First-principles data

formula  symmetry  system  theory  V/N [Å³/atom]  expt.
C17H15NO4  P1  at 3 GPa  HSE06+D3  8.2  C17H15NO4 (P1) at ambient pressure: volume 10.02 Å³/atom (293 K, diffraction)